Simulation summary

r2SCAN+D3 predicts that sulvanite copper niobium selenide has a cell volume per atom of 22 Å³ per atom. PBE+D3 predicts that matlockite-type strontium chloride fluoride has a cell volume per atom of 20 Å³ per atom. Experiment gives SrClF (P4/nmm) a volume of 19.74 Å³/atom (diffraction). HSEsol predicts that cubic uranous oxide has a cell volume per atom of 13 Å³ per atom. In experiments on it, the volume is 13.63 Å³/atom (diffraction). revPBE+D3 gives Ca$_2$Mg$_5$Si$_8$O$_{22}$(OH)$_2$ (space group No. 12) a cell volume per atom of 11 Å³ per atom. In the lab, it shows a volume of 11.04 Å³/atom (diffraction). AM05 predicts that mercury(II) sulfate (space group No. 31) has a cell volume per atom of 13 Å³ per atom. When HgSO4 (Pmn21) is measured, the volume is 12.65 Å³/atom (diffraction). vdW-DF3-opt2 gives Li$_2$In$_2$GeS$_6$ (space group No. 9) a cell volume per atom of 22 Å³ per atom. In the lab, it shows a volume of 22.29 Å³/atom (296 K, diffraction). r2SCAN+D4 predicts that layered lithium cobalt dioxide has a cell volume per atom of 8 Å³ per atom. When it is measured, the volume is 8.06 Å³/atom (diffraction). PBE0 predicts that wurtzite AlN (space group P63mc) has a cell volume per atom of 10 Å³ per atom. As measured, AlN (P63mc) has a volume of 10.43 Å³/atom (diffraction). AFQMC predicts that Ba(IO$_3$)$_2$·H$_2$O (space group No. 15) (on the r2SCAN structure) (remark: in a supercell of 24 atoms, carried to the infinite crystal by the RPA) has a cell volume per atom of 15 Å³ per atom. As measured, it has a volume of 14.91 Å³/atom (diffraction). revPBE+D3 gives LuNi (space group No. 62) a cell volume per atom of 18 Å³ per atom. revPBE gives CdI2-type titanium(II) chloride (space group No. 164) a cell volume per atom of 30 Å³ per atom. DFT (r2SCAN) predicts that rock-salt strontium monotelluride has a cell volume per atom of 38 Å³ per atom. RPBE gives auricupride (Cu$_3$Au) a cell volume per atom of 14 Å³ per atom. Measurements on Cu3Au (Pm-3m) find a volume of 13.08 Å³/atom (diffraction). hybrid DFT (HSE06) predicts that Na2Mg(CO3)2 (space group R-3) has a cell volume per atom of 11 Å³ per atom. In the lab, it shows a volume of 10.52 Å³/atom (diffraction). DFT (LDA) predicts that EuIr$_2$Si$_2$ (space group No. 139) has a cell volume per atom of 16 Å³ per atom. Experiment gives it a volume of 16.78 Å³/atom (diffraction). HSEsol gives Cu$_3$SbSe$_3$ (space group No. 62) a cell volume per atom of 20 Å³ per atom. Measurements on it find a volume of 20.70 Å³/atom (diffraction).